NaCl-type MgTe, temperature: 300 / r2SCAN+rVV10 / c-axis lattice thermal conductivity at 300 K from the Boltzmann transport equation with r2SCAN: 5.14 W/m-K
Ta₄W₃Sn (No. 229) / r2SCAN+rVV10 / K_0: 244 GPa
thortveitite-type Sc₂Si₂O₇ / r²SCAN / electronic part of the relative permittivity (ε_el): 3.33 / lowest optical phonon frequency ω_opt(Γ): 139 1/cm / highest Γ-point phonon frequency including LO–TO splitting: 1226 1/cm
Ta2V4O9 (P-3c1) / r2SCANh / E_form: -2.86 eV per atom
Sr₂ReC₂ (010) (No. 62) / GGA-PBEsol / work function: 3.23 eV
FrLuO₂ (No. 61) / HSE / calculated min. direct gap: 4.29 eV
Sn₂TaMoO₆ (No. 225) / r2SCAN+U / calculated min. direct gap: 0.68 eV
LiNbO3-type NiTiO₃ / r2SCAN+U (remark: without LO-TO splitting) / highest phonon wavenumber at q = 0 (without LO–TO splitting): 774 1/cm [experimental value: NiTiO3 (R-3): highest zone-centre phonon = 705 cm⁻¹ (powder, Raman spectroscopy)]